First-principles data

| crystal | symmetry | system | expt. | theory | remark | volume [Å³ per atom] |
|---|---|---|---|---|---|---|
| AlGa2In2Sb5 | I-4m2 | - | - | PET-OMat-S (machine-learned potential) | - | 33 |
| Zr4Si4SeS3 | I4mm | - | - | LDA | - | 17 |
| In4NPAs2 | R3m | - | - | SevenNet-0 (machine-learned potential) | - | 25 |
| SnSiGe2 | Pm | ε_[010] = +2%, uniaxial | - | PET-OMAD-S (machine-learned potential) | - | 25 |
| Nb3HfC4 | Pm-3m | - | - | PBEsol | - | 11 |
| ZnAl2Se4 | I-42m | - | ZnAl2Se4 (I-4): volume 23.58 Å³/atom (diffraction) | r²SCAN | - | 24 |
| PtTaSe3Te | Cm | -1.2% equibiaxial strain in (100) | - | vdW-DF-cx | - | 23 |
| Sn3SSe2 | C2/m | - | - | r²SCAN | - | 26 |
| In3Y2La | P4/mmm | - | - | r²SCAN | - | 28 |
| WMoSc2Mg2O8 | C2/m | ε_[010] = -0.75%, uniaxial | - | PBEsol | not the ground state | 11 |
| KInC2O6 | R-3 | +0.8% biaxial strain in the (0001) plane | - | PBEsol | - | 13 |
| MgAgTe2 | Amm2 | - | - | LDA | - | 24 |
| anatase TiO2 | I41/amd | - | volume 11.35 Å³/atom (298 K, diffraction) | rVV10 | - | 12 |
| Mg2NaRbSb2 | P4mm | - | - | SG4 | - | 31 |
| Pb2NiZnY | I-4m2 | - | - | HSE06 | - | 22 |
| bcc tellurium hexafluoride | - | - | - | HSE06+D3 | doubtful: two programs disagree under rev-vdW-DF2 | 18 |
| ZnHgCd2Se3S | Pmm2 | -1.2% equibiaxial strain in (001) | - | r²SCAN | - | 26 |
| cadmium hafnate | Cmcm | - | - | mBEEF | - | 12 |
| GaIn3S4Te2 | Cm | - | - | HISS | - | 29 |
| SnNbTi2 | P4/mmm | - | - | PET-OMat-S (machine-learned potential) | - | 18 |
| CoHfGe2 | P4/nmm | +4.5% equibiaxial strain in (110) | - | r²SCAN | - | 17 |
| Bi2Al3AgTe2 | P-4m2 | - | - | r²SCAN | - | 32 |
| Zr2AgZn | P4/mmm | - | - | AM05 | - | 18 |
| K2SeCl4 | I4/mmm | - | - | PBEsol | - | 29 |